## Nb4IrCu3 (P4/mmm)
revPBE results
volume: 16 Å³/atom

## monoclinic ZrTiPt2Si4 (Pm), -0.75% biaxial strain in the (010) plane
PET-MAD-S 1.6 (machine-learned potential) results
volume: 15 Å³/atom

## GaAlAs2 (Cc)
PET-OMAD-S (machine-learned potential) results
volume: 23 Å³/atom

## B2NSb (P-6m2)
rev-vdW-DF2 results
volume: 15 Å³/atom

## trigonal MoNiP2 (P-3m1), -1.6% biaxial strain in the (0001) plane
DFT-PBEsol results
volume: 13 Å³/atom

## Ti2GaC MAX phase (P63/mmc)
DFT-PBEsol results
volume: 13 Å³/atom

## rhombohedral CrNbN2 (R-3m), at 15 GPa
SevenNet-l3i5 (machine-learned potential) results
volume: 9 Å³/atom

## tetragonal Sr3Ti2SnO9 (P4/mmm), -1.2% uniaxial strain along [100]
MACE-MPA-0 (machine-learned potential) results
volume: 13 Å³/atom

## rhombohedral CoCu3Al3 (R3m), -1.2% biaxial strain in the (0001) plane
EAM (force field) results
remark: doubtful: it relaxed to a cell whose proportions differ from the given one's by over 8%
volume: 14 Å³/atom

## trigonal Zr2MoN3 (P-3m1), +1% biaxial strain in the (0001) plane
DFT-PBEsol results
volume: 11 Å³/atom

## CaZn3Se4 (Amm2)
MACE-MPA-0 (machine-learned potential) results
volume: 28 Å³/atom

## tetragonal Na3Cl2Br (I4/mmm), +3% biaxial strain in the (110) plane
DFT-PBEsol results
volume: 24 Å³/atom

## tetragonal CaMnSe3 (I4/m)
DFT-PBE results
remark: not the ground state
volume: 22 Å³/atom

## Ga3AlN4 (Cm), +2% biaxial strain in the (100) plane
DFT-PBE results
volume: 12 Å³/atom

## cubic ZnAl2Se4 (Fd-3m)
DFT-PBE results
volume: 22 Å³/atom
observed: ZnAl2Se4 (I-4): volume 23.58 Å³/atom (diffraction)

## Sn2SbNbO6 (P4/mmm)
SevenNet-0 (machine-learned potential) results
volume: 14 Å³/atom

## orthorhombic AuCu3Sn4 (Pmma), +1% biaxial strain in the (001) plane
DFT-PBEsol results
volume: 20 Å³/atom

## orthorhombic SbGa2P2As (Imm2)
DFT-PBE results
volume: 24 Å³/atom

## CaCu5-type YCu5 (P6/mmm), -1.5% biaxial strain in the (0001) plane
DFT (LDA) results
volume: 14 Å³/atom
observed: unstrained YCu5 (P6/mmm): volume 14.76 Å³/atom (diffraction)

## rhombohedral WMo (R-3m)
DFT (LDA) results
volume: 16 Å³/atom

## tetragonal MgAg2SnS4 (I-4)
PET-OMAD-S (machine-learned potential) results
volume: 23 Å³/atom

## monoclinic GeSi5N8 (Pm), -1.6% uniaxial strain along [100]
CHGNet 0.3.0 (machine-learned potential) results
volume: 11 Å³/atom

## famatinite Cu3SbS4 (I-42m), -0.75% biaxial strain in the (001) plane
DFT (LDA) results
volume: 19 Å³/atom
observed: unstrained Cu3SbS4 (I-42m): volume 19.49 Å³/atom (diffraction)

## trigonal SrInAl2As (P3m1)
DFT-r2SCAN results
volume: 26 Å³/atom

## cerussite (PbCO3), +2% biaxial strain in the (001) plane
MACE-MPA-0 (machine-learned potential) results
volume: 15 Å³/atom
observed: unstrained PbCO3 (Pnma): volume 13.54 Å³/atom (diffraction)

## hexagonal CrS (P6_3/mmc)
MACE-MPA-0 (machine-learned potential) results
remark: doubtful: it relaxed to a cell whose proportions differ from the given one's by over 8%
volume: 14 Å³/atom
observed: volume 14.81 Å³/atom (diffraction)

## orthorhombic InGaAlAs3 (Pmn2_1)
PET-OMAD-S (machine-learned potential) results
volume: 24 Å³/atom

## rhombohedral Ge2SnTiO6 (R3m)
DFT-PBE results
volume: 13 Å³/atom

## orthorhombic KScHf2O6 (Amm2), at 10 GPa
DFT-r2SCAN results
volume: 13 Å³/atom

## B2 YZn (Pm-3m)
CHGNet 0.3.0 (machine-learned potential) results
volume: 23 Å³/atom
observed: volume 22.90 Å³/atom (diffraction)

## monoclinic Fe3PdNi2 (C2/m), -2% biaxial strain in the (001) plane
DFT-PBEsol results
volume: 11 Å³/atom

## diamond-cubic Ge (Fd-3m)
DFT-PBE results
volume: 24 Å³/atom
observed: volume 22.63 Å³/atom (diffraction)